DFT results

bismuth telluride (Bi2Te3) (R-3m), 2D slab, 3L by LDA → direction-averaged hole mass mh (harmonic mean) 0.518 m₀
Al2AsPO8 (I-4) by PBE+D3(BJ) (remark: doubtful: it includes the strain energy of another functional's geometry) → ΔH_mix relative to AlAsO4 (I-4) and AlPO4 (I-4) 1.251 meV per atom
Hf4CN2 (I4/mmm) by r2SCAN → mean density of states in a window of roughly ±0.2 eV centred on EF 0.428 states/eV per atom
Nb-Ru-Al compound NbRu3Al2 (P-3m1) by PBE → volume per atom 14.4 Å^3/atom
rutile-type CrO2(100) surface, thickness t = 4.4 Å by PBEsol → WF 5.76 eV
tantalum niobium nitride (TaNbN) (P4/nmm), (100)-oriented surface, thickness t = 7.9 Å by PBE → WF 3.64 eV
Na2BiSbO4 (C2) by LDA → direction-averaged hole mass mh (harmonic mean) 1.003 m₀
Sb2SeTe2 (R3m), 2D slab, number of layers: 1 by HSE06 (remark: doubtful) → electron affinity (EA) 4.50 eV
Cu-Ag-Cd compound Cu7AgCd4 (Amm2) by PET-OMat-S (machine-learned potential) → arithmetic mean of the Voigt and Reuss shear moduli 22.04 GPa, polycrystalline Young's modulus (Hill) 61.20 GPa, highest Γ-point phonon frequency of the simulation cell 269.2 cm^-1
HfZrO4 (P21/c), (001) surface, 5.4 Å film by HSE03 → calculated lowest direct band-gap energy E_dir 4.813 eV
tantalum tungsten sulfide (TaWS4) (P-6m2), V_S^× defect (next to 3 Ta), cell size N_atoms = 24 by PBE+D3(BJ) → avg. 1NN radial relaxation around the defect (+ outward, − inward) 0.144 Å, maximum host-atom displacement Δr_max 0.303 Å
Zr2SnMoTe8 (P2/m) by rVV10 (remark: not the ground state; doubtful: the cell and its end members may not have kept one structure) → ΔH_mix relative to ZrMoTe4 (P21/m) and ZrSnTe4 (P21/m) 32.28 meV per atom
molybdenum germanide (MoGe2) (Pnma), (100)-oriented surface, thickness t = 12.6 Å by LDA → mean density of states in a window of roughly ±0.2 eV centred on EF 0.491 states/eV per atom
Si12ON15 (P1) by PBE+D3 → maximum site-projected spin moment 0.732 μ_B
TiPtSSe3 (P3m1), V_Se^× defect (site 3 of 3), cell size N_atoms = 24 by PBE+D3(BJ) → mean density of states in a window of roughly ±0.4 eV centred on EF 0.386 states/eV per atom
Co-Ni-Ag-Cu compound Co3NiAg4Cu8 (P3m1) by LDA (remark: doubtful: it includes the strain energy of another functional's geometry) → heat of formation 0.29 eV/atom
LuTaS2Se2 (Pm) by PBE+D3(BJ) → average spacing between adjacent layers 5.811 Å
scandium niobium silicide (ScNbSi4) (Amm2), (010)-oriented surface, thickness t = 7.3 Å by LDA (remark: doubtful: it includes the strain energy of another functional's geometry) → surface energy per unit area 2.05 J m⁻²
Sn2GeSeTe2 (P3m1) by PET-OMAD-S (machine-learned potential) (remark: without LO-TO splitting) → maximum zone-center phonon frequency (no LO-TO splitting) 152 cm^-1
Sc2Ge2Te5 (P-3m1), Ge_Te^× defect (next to 6 Ge), cell size N_atoms = 36 by rev-vdW-DF2 → avg. 1NN radial relaxation around the defect (+ outward, − inward) -0.263 Å, maximum host-atom displacement Δr_max 0.264 Å
ferroelectric LiTaO3(11-20) surface, thickness t = 10.4 Å by HSE06@PBE → calculated bandgap 5.27 eV; vs experiment: bulk LiTaO3 (R3c): band gap = 4.5 eV (UV absorption edge)
WGeSi, thin (001)-oriented layer, film thickness ca. 12 Å, Miller indices {110} in the underlying tetragonal lattice, Pt substitution at the outermost Ge positions by r2SCAN → WF 5.08 eV
Ta6C2N (P312), (11-20) surface, 8.1 Å film by r2SCAN → WF 3.72 eV
In3AlP3As (R3m), V_P^× defect, cell size N_atoms = 32 by PBE (remark: doubtful: the moment doesn't fit the electron count, so bands are partly filled on this k-mesh) → cell spin magnetic moment 0.851 μ_B, maximum site-projected spin moment 0.126 μ_B
KGdOSe(11-20) surface (R3m), thickness t = 3.8 Å by PBE → ionization potential 4.69 eV
LiSc (P4/nmm), (100) surface, 4.8 Å film by PBEsol → mean density of states in a window of roughly ±0.2 eV centred on EF 1.200 states/eV per atom
monoclinic HfO2(001) surface, thickness t = 5.2 Å by PBE (remark: doubtful: it includes the strain energy of another functional's geometry) → surface energy per unit area 1.33 J m⁻²
barium zinc tungsten oxide (Ba2ZnWO6) (Fm-3m) by PBEsol → heat of formation -2.57 eV/atom
LaNiBP(100) surface (P4/nmm), thickness t = 6.0 Å by PBE → WF 3.21 eV
B2 CoFe (Pm-3m), (110) surface, 12.1 Å film by PBE → magnetic moment 2.27 μ_B/atom
Ta-Ti-Al compound TaTiAl8 (P2/m) by PBE → mean density of states in a window of roughly ±0.2 eV centred on EF 0.529 states/eV per atom
lithium sodium silver sulfide (Li2NaAgS2) (P-4m2) by PBE → volume per atom 18.9 Å^3/atom